Calculated properties

Ir6NbTi5 (space group Immm) (at the lattice parameters of Ti5NbCo6) was studied in DFT-r2SCAN, where its elastic Debye temperature equals 453.3 K. In5P2Bi2Sb (space group C2) was studied in PBEsol+D3 (remark: doubtful: it includes the strain energy of another functional's geometry), where its formation energy equals -0.04 eV/atom. Within GW (G0W0 from r2SCAN), Mo2Ag2O7 (space group P-1) ((100) plane strained biaxially by +2%) is found to have a calculated smallest direct gap of 3.717 eV. Experiment gives unstrained Mo2Ag2O7 (P-1) a smallest direct gap of 2.71 eV (diffuse reflectance). ZrSnSe2Te2 (space group P2/m) was studied in rev-vdW-DF2, where its density of states within about 0.2 eV of the Fermi level equals 0.434 states/eV per atom, its shear modulus (Hill average) equals 11.54 GPa, its Young's modulus (Hill average) equals 30.68 GPa and its Poisson's ratio (Hill average) equals 0.329. Within DFT-r2SCAN, SrCa3O12 (space group C2) is found to have a formation energy of -1.57 eV/atom. A freestanding sheet of MgB12 was studied in DFT-r2SCAN, where its work function equals 5.75 eV. WSbBi (space group I4/mmm) (+0.8% strain applied along the [001] axis) was studied in rev-vdW-DF2, where its density of states within about 0.2 eV of the Fermi level equals 0.479 states/eV per atom, its energy relative to the unstrained cell equals -0.002 meV/atom and its uniaxial stress, positive in tension equals 0.333 GPa. Within DFT-PBEsol, RhCo6Pt (space group P-6m2) is found to have a net magnetic moment of 1.42 μB/atom.